With HSE06+D3, we obtain for KPb2(CO3)2F (P6_3/mmc, No. 194) an energy of formation of -1.69 eV/atom. With r2SCAN+D4, we obtain for Hf2N2ICl (P-3m1, No. 164) a volume of 19.0 Å³/atom. Calculations on CsNi2P2 (I4/mmm) with PBE yield an energy of formation of -0.51 eV/atom. Calculations on NaGe2N3 (Cmc2_1, No. 36) with HSE06 yield a calculated least direct gap of 0.77 eV. With the Hubbard-I limit (on PBEsol, with multiplets scaled to measurement), we obtain for GdY2Zn3 (P4/mmm) a f ion's valence in the Hubbard-I limit of 3 and an energy to bring an electron from the filled bands into the f shell, in the Hubbard-I limit of 4.3 eV. Calculations on Mo2Ga3B2 (Cmmm) with r2SCAN+rVV10 yield a net moment of 0.00 μB/atom. With r2SCAN, we obtain for delta-AuSn (P6_3/mmc, No. 194) a net moment of 0.00 μB/atom. With r2SCAN+rVV10, we obtain for In2TeSe4 (I4/m) a volume of 28.5 Å³/atom. With r2SCAN, we obtain for a (001) slab of KScCl2F2 (P4/mmm, No. 123) an ionization energy of 5.76 eV. With PBEsol, we obtain for SiC: 4H-SiC with 2 Al and 1 C added, and 3 Si removed, in charge state −2, structure de5e24 an energy from the start of 0.00 eV. Calculations on a (0001) slab of KTiO2 (R-3m, No. 166) with PBE yield a work function of 2.75 eV. With optB86b-vdW, we obtain for Pb2HgO2Cl2 (C2/m, No. 12) a density of 7.80 g/cm³ and an energy above competing phases of -56 meV/atom.